crystal, symmetry, method, remark, highest optical phonon frequency at Γ [cm⁻¹], experimental value
AuInTe2, I-42m, r2SCAN+rVV10, without LO-TO splitting, 194, -
CaBiGaB2O7, Cmm2, r2SCAN, without LO-TO splitting, 1094, -
LaFeTeO6, P-31c, r2SCAN+U, without LO-TO splitting, 716, -
MgVF6, P-1, r2SCAN+U, without LO-TO splitting, 661, -
Y2(SO4)3, R-3c, r2SCAN, without LO-TO splitting, 1264, -
rock-salt SrSe, Fm-3m, r2SCAN+rVV10, without LO-TO splitting, 140, zone-centre TO phonon = 141 cm⁻¹
monazite NdPO4, -, r2SCAN, without LO-TO splitting, 1098, -
FeSb2O6, P4_2/mnm, r2SCAN+U, without LO-TO splitting, 776, -
CaNi2(PO4)2, R-3, r2SCAN+U, has imaginary modes; without LO-TO splitting, 1188, -
Pb3(SeO3)2I2, C2/c, r2SCAN, without LO-TO splitting, 801, -
MgAuGa, P-62m, r2SCAN, without LO-TO splitting, 244, -
LiBeN2H5F4, Pna21, r2SCAN, without LO-TO splitting, 3511, -
ZrCoBi, F-43m, r2SCAN, without LO-TO splitting, 218, -
InMo4S8, F-43m, r2SCAN, without LO-TO splitting, 457, -
SrHf2F11, Ibam, r2SCAN, has imaginary modes; without LO-TO splitting, 611, -
MgZr3N, Pm-3m, r2SCAN, without LO-TO splitting, 517, -
FePd5, Cmmm, r2SCAN, without LO-TO splitting, 218, -
Eu2IrGa3, P63/mmc, r2SCAN, without LO-TO splitting, 217, -
Ce2NCl3, Ibam, r2SCAN+U, without LO-TO splitting, 565, -
CAs2O5, P1, r2SCAN+rVV10, without LO-TO splitting, 1647, -
SbNS, P2_1/c, r2SCAN+rVV10, has imaginary modes; without LO-TO splitting, 2397, -
NaTiSi2O6, P-1, r2SCAN+U, without LO-TO splitting, 1042, "NaTiSi2O6 (C2/c): highest zone-centre phonon = 1040 cm⁻¹ (polycrystal, 300 K, infrared reflectivity)"
CaAl4S7, Pmn2_1, r2SCAN, without LO-TO splitting, 543, -
TeOF2, P2_1, r2SCAN+rVV10, without LO-TO splitting, 805, -
LiAlB2O5, C2/c, r2SCAN, without LO-TO splitting, 1533, -
monoclinic SrNb2O6, -, r2SCAN, without LO-TO splitting, 889, -
LaFeSi2, Cmcm, r2SCAN, without LO-TO splitting, 382, -
C7H6N4S, P-1, r2SCAN+rVV10, without LO-TO splitting, 3137, -
Hf2(AsO4)2(SO4), Cc, r2SCAN, has imaginary modes; without LO-TO splitting, 1204, -
RbGd2CuSe4, Cmcm, r2SCAN+rVV10, without LO-TO splitting, 209, -
tetrarooseveltite (BiAsO4), -, r2SCAN, without LO-TO splitting, 808, -
Tl3PS4, Pnma, r2SCAN+rVV10, without LO-TO splitting, 545, -